Pb4GeS4Se in R3m by SevenNet-l3i5 (machine-learned potential) => volume 26.3 Å³/atom
TaNi6Zn in P-6m2 by r2SCAN+rVV10 => volume 11.4 Å³/atom
Ti2Au2Cu2InAl in P-4m2 by DFT-PBEsol => volume 15.6 Å³/atom
T′-phase lanthanum cuprate, -2.25% biaxial strain in the (100) plane by DFT-PBEsol => volume 13.7 Å³/atom; vs experiment: unstrained La2CuO4 (Cmce): volume 13.63 Å³/atom (diffraction)
LaPtIn3 in I4mm, +2% biaxial strain in the (001) plane by DFT (r2SCAN) => volume 25.0 Å³/atom
Cu2HgSnSe3Te in Cm by DFT (LDA) => volume 25.3 Å³/atom
SnGeSi4 in Imm2 by DFT-PBEsol => volume 22.6 Å³/atom
Cs2LiYI6 in Fm-3m by SevenNet-0 (machine-learned potential) => volume 44.0 Å³/atom